First-principles data

Within DFT-r2SCAN, KBa2BiO5 (Immm) (-3% equibiaxial strain in (010)) is found to have a longest K bond length in the first coordination shell of 3.324 Å and a strain component in the direction normal to (010) of 2.609 %.
HfTiN2S (I4mm) (+1% equibiaxial strain in (001)) was studied in DFT-r2SCAN, where its V/N equals 18.5 Å3/atom.
Cu2InScO4 (P2/m) (fixed Cu2InAlO4 cell) was studied in DFT-PBEsol, where its computed band gap equals 1.66 eV.
Within optB88-vdW, ZrAlSe (P4/nmm) is found to have a density of states within about 0.2 eV of the Fermi energy of 0.534 states/eV per atom.
Within MACE-MPA-0 (machine-learned potential), ZrV2O4 (Imma) is found to have a V/N of 11.1 Å3/atom.
Within DFT-r2SCAN, NaPt2Se3 (R-3m) is found to have a theoretical density of 7.774 g/cm³, an average nearest-neighbour interatomic distance of 2.571 Å, a cell parameter a of 7.401 Å, a length of lattice vector c of 17.56 Å and an average of the 6 shortest interatomic distances from the Na site of 3.154 Å.
Ta3Ga2B2 (Immm) was studied in PET-OMAD-S (machine-learned potential), where its Debye temperature from elastic wave velocities equals 404.9 K.
Within DFT-HSE06, CaRhZn (Imma) is found to have a V/N of 18.3 Å3/atom.
vacancy-ordered double perovskite rubidium hexachlorostannate (Fm-3m) (uniaxial strain ∥ [001]: -2%) was studied in DFT-r2SCAN, where its V/N equals 29.1 Å3/atom. When unstrained Rb2SnCl6 (Fm-3m) is measured, the volume is 28.94 Å³/atom (diffraction).
Within DFT-PBEsol, YSc3S4 (Pm-3m) is found to have a density of states within about 0.4 eV of the Fermi energy of 0.505 states/eV per atom, a highest Gamma-point phonon wavenumber of the calculated cell of 372.8 cm^-1 and a ΔE_mix vs. Fm-3m ScS and Fm-3m YS of 34.92 meV per atom.
MgZnO2 (P-6m2) (uniaxial strain ∥ [1-100]: +0.8%) was studied in DFT-r2SCAN, where its V/N equals 11.2 Å3/atom.
Within DFT (LDA), Zn2Co2N (P4/mmm) (remark: doubtful: it includes the strain energy of another functional's geometry) is found to have a ΔE_mix vs. Pm-3m Co4N and Pm-3m Zn4N of -209.3 meV per atom.
AgCuZnGeSe4 (I-4) was studied in DFT-PBEsol, where its V/N equals 22.8 Å3/atom.
Within DFT-PBEsol, V6RhCo (Pm-3) is found to have a density of states within about 0.2 eV of the Fermi energy of 0.791 states/eV per atom.
Within MACE-MPA-0 (machine-learned potential), BaAgO2 (Cmmm) is found to have an enthalpy of formation of -1.44 eV per atom.
Within DFT (LDA), CuHg2GaTeS3 (P1) is found to have a ΔE_mix vs. I-4 CuHg2GaTe4 and I-4 CuHg2GaS4 of 22.19 meV per atom.
Ti6PdPb (Pm-3) was studied in DFT-PBEsol, where its G_VRH equals 62.40 GPa, its Young's modulus (Voigt–Reuss–Hill average) equals 161.8 GPa, its elastic constant C11 equals 236.7 GPa, its elastic constant C12 equals 80.37 GPa, its elastic constant C44 equals 53.65 GPa and its Poisson's ratio (Hill) equals 0.296.
Ti2CSi (P63/mmc) (+1.5% equibiaxial strain in (0001)) was studied in DFT (LDA), where its computed band gap equals 0.00 eV.
Within DFT-PBEsol, Ti5TaIr2 (P-4m2) (remark: without LO-TO splitting) is found to have a highest Γ-point phonon frequency of 331 cm^-1.
Within DFT-HSE06, Zn4SSe2Te (I-42m) (uniaxial strain ∥ [001]: -1%) is found to have a computed band gap of 2.32 eV.
Within DFT-PBEsol, CdPbSeTe (P3m1) is found to have an enthalpy of formation of -0.31 eV per atom.
BeZn2Te3 (Imm2) was studied in PET-OMat-S (machine-learned potential), where its V/N equals 27.1 Å3/atom.
TaIrSi (F-43m) was studied in DFT-r2SCAN, where its hole effective mass (harmonic mean over directions) equals 0.675 mₑ.
Pd8CuAu (Cmmm) was studied in DFT (LDA) (remark: doubtful: it includes the strain energy of another functional's geometry), where its ΔE_mix vs. I4/mmm Pd4Cu and I4/mmm Pd4Au equals -1.204 meV per atom.